We ran DFT (PBE) on ordered Cs0.5Rb0.5F in P4/mmm, no. 123 and found that its V/N is 26 A^3/atom.
We ran DFT (PBEsol) on Mg6TeS2Se3 in C2 and found that its V/N is 26 A^3/atom.
We ran PET-OMat-S (machine-learned potential) on Cu2SnS3 in Cc (-2% biaxial strain in the (001) plane) and found that its V/N is 20 A^3/atom. Measurements on unstrained Cu2SnS3 (Cc) find a volume of 20.06 Å³/atom (293 K, diffraction).
We ran PET-OMat-S (machine-learned potential) on BaSrZr2Se6 (barium strontium zirconium selenide) in P-6m2, no. 187 and found that its V/N is 28 A^3/atom.
We ran GFN1-xTB (tight binding) on CoNi4Si10 (cobalt nickel silicide) in R-3m, no. 166 (uniaxial strain ε = -1.5% along [0001]) and found that its V/N is 15 A^3/atom.
When SnZnSSe in P-6m2, no. 187 (at a pressure of 4 GPa) is calculated with rev-vdW-DF2, the V/N is 25 A^3/atom.
When Ta5TiC6 (tantalum titanium carbide) in C2/m, no. 12 ((001) biaxial strain, ε = -3%) is calculated with PET-MAD-S 1.6 (machine-learned potential), the V/N is 11 A^3/atom.
When CaSrZrSnO6 in P4/mmm, no. 123 is calculated with DFT (PBEsol), the V/N is 14 A^3/atom.
We ran DFT (PBEsol) on Pb3HfTi2O9 in Cmmm and found that its V/N is 13 A^3/atom.
We ran DFT (PBEsol) on In2GaAlN4 (indium gallium aluminum nitride) in P3m1, no. 156 (P3m1-ordered, unlike-pair fraction 30%) and found that its V/N is 13 A^3/atom.
We ran EAM (force field) on the Fe-Ni compound Fe7Ni in Im-3m, no. 229 ((111) biaxial strain, ε = +1.6%) and found that its V/N is 12 A^3/atom.
We ran PBE+D3(BJ) on Sb4S2TeSeI4 in Pm, no. 6 and found that its V/N is 31 A^3/atom.
We ran DFT (PBE) on Ta2Nb4CN2 in C2, no. 5 and found that its V/N is 14 A^3/atom.
When BaSrHfTiO6 in Pmmm, no. 47 (uniaxial strain ε = +0.75% along [001]) is calculated with MACE-MPA-0 (machine-learned potential), the V/N is 14 A^3/atom.
When ordered Hf0.5Ti0.5O2 in Pnc2, no. 30 ((001) biaxial strain, ε = -1.2%) is calculated with RPBE, the V/N is 12 A^3/atom.
We ran DFT (PBEsol) on RuCoNi2Si8 (ruthenium cobalt nickel silicide) in R3m, no. 160 and found that its V/N is 13 A^3/atom.